Simulation summary

Q: What does r2SCAN give for Co₄Ga₃Ge (space group Im-3m)?
A: The volume is 11.7 Å³/atom.

Q: What does r2SCAN give for K₂Ga₃ (space group I4/mmm)?
A: The volume is 27.2 Å³/atom.

Task: estimate the r2SCAN+rVV10 result for In₂SnS (space group I-42d).
Answer: volume 30.5 Å³/atom

Task: estimate the r2SCAN+rVV10 result for K₄P₂O₆·4H₂O (space group P2₁/c).
Answer: volume 12.8 Å³/atom
When K2PH4O5 (Cc) is measured, the volume is 12.09 Å³/atom (100 K, diffraction).

Task: estimate the r2SCAN result for double perovskite Ca₂ScSbO₆.
Answer: volume 12.2 Å³/atom

Q: What does r2SCAN give for MnFeAl (space group P-3m1) (no spin)?
A: The volume is 11.1 Å³/atom.

Q: What does r2SCAN give for VMn2NiP2 (space group Pmc21)?
A: The volume is 12.2 Å³/atom.

Task: estimate the r2SCAN result for ZnMnS2 (space group P3m1).
Answer: volume 20.5 Å³/atom

Q: What does r2SCAN give for SrSiO3 (space group Pm-3m)?
A: The volume is 9.8 Å³/atom.
Experiment gives SrSiO3 (C2/c) a volume of 14.92 Å³/atom (293 K, diffraction).

Q: What does r2SCAN give for LaNiAl6 (space group P4/mmm)?
A: The volume is 18.6 Å³/atom.

Q: What does r2SCAN give for MnFeGa (space group P6₃/mmc)?
A: The volume is 13.3 Å³/atom.

Task: estimate the r2SCAN+rVV10 result for Pd₂InO₄ (space group I4₁/a).
Answer: volume 11.2 Å³/atom

Q: What does r2SCAN give for Fe₄Ni (space group R-3m)?
A: The volume is 11.7 Å³/atom.

Task: estimate the r2SCAN+rVV10 result for KGe₂N₃ (space group Cmc2₁).
Answer: volume 13.0 Å³/atom

Task: estimate the r2SCAN result for Ag2Cu2O3 (space group I41/amd).
Answer: volume 13.2 Å³/atom
Experiment gives it a volume of 13.22 Å³/atom (diffraction).

Q: What does PBEsol give for half-Heusler YNiBi?
A: The volume is 21.7 Å³/atom.

Task: estimate the r2SCAN result for Sr₂MnO₄ (space group I4/mmm).
Answer: volume 12.8 Å³/atom
Experiment gives Sr2MnO4 (I4/mmm) a volume of 12.80 Å³/atom (diffraction).

Q: What does r2SCAN give for Ta₅NiRu₆ (space group Immm)?
A: The volume is 15.2 Å³/atom.

Q: What does r2SCAN give for cubic UO₂?
A: The volume is 13.6 Å³/atom.
When UO2 (Fm-3m) is measured, the volume is 13.63 Å³/atom (diffraction).

Q: What does r2SCAN+U+rVV10 give for CaMo2O4 (space group Fd-3m)?
A: The volume is 13.5 Å³/atom.

Q: What does r2SCAN give for CaCd₂P₂ (space group P-3m1)?
A: The volume is 22.4 Å³/atom.
Measurements on it find a volume of 22.28 Å³/atom (diffraction).

Q: What does HSE06 give for pyrochlore Lu2V2O7 (space group Fd-3m)?
A: The volume is 11.0 Å³/atom.

Q: What does r2SCAN give for HfZr₂Se₆ (space group P-3m1)?
A: The volume is 26.8 Å³/atom.

Q: What does r2SCAN give for Ga2GeSe (space group I-42d)?
A: The volume is 23.7 Å³/atom.